Computed values

OFR2 gives Hf3Zr5C2N2 (C2) (remark: doubtful: it includes the strain energy of another functional's geometry) an energy of formation of -1.06 eV per atom. LDA predicts that MgY2Ag (P4/mmm) (remark: doubtful: it includes the strain energy of another functional's geometry) has an energy of formation of -0.20 eV per atom. mBEEF predicts that Zr3S (I-4) (remark: doubtful: it includes the strain energy of another functional's geometry) has an energy of formation of -0.82 eV per atom. r2SCAN gives BeZnHg3Te5 (Pm) an energy of formation of -0.26 eV per atom. r2SCAN+SOC gives HfZr2TiN4 (P-6m2) (remark: doubtful: it includes the strain energy of another functional's geometry) an energy of formation of -1.83 eV per atom. When HfSiO4 (I41/amd) is measured, the formation enthalpy is -2050 kJ/mol (powder, 298 K, drop solution calorimetry). HSE06 predicts that HfSiO4 (I41/amd) has an energy of formation of -3.39 eV per atom. PBEsol predicts that Ca3Pt4Ga2 (C2/m) has an energy of formation of -0.86 eV per atom. r2SCAN gives Sc5Cu4Al (P4/mmm) an energy of formation of -0.33 eV per atom. r2SCAN+rVV10 gives TaMoReSe6 (Cm) an energy of formation of -0.73 eV per atom. r2SCAN gives TiMoSi (Pnma) an energy of formation of -0.66 eV per atom. r2SCAN predicts that LiSrP (Pnma) has an energy of formation of -1.15 eV per atom. PBEsol gives La3AlGa4SnO14 (P3) an energy of formation of -2.62 eV per atom. HSE06 gives ordered Sc0.1Ga0.1Al0.8N (Cm) an energy of formation of -1.43 eV per atom. LDA predicts that MgZrSb2 (P-3m1) (remark: doubtful: it includes the strain energy of another functional's geometry) has an energy of formation of -0.53 eV per atom. PBEsol predicts that HfAgZn (P-62m) has an energy of formation of -0.10 eV per atom. r2SCAN predicts that TiAl3Ir4Co16 (P-43m) (remark: doubtful) has an energy of formation of -0.15 eV per atom.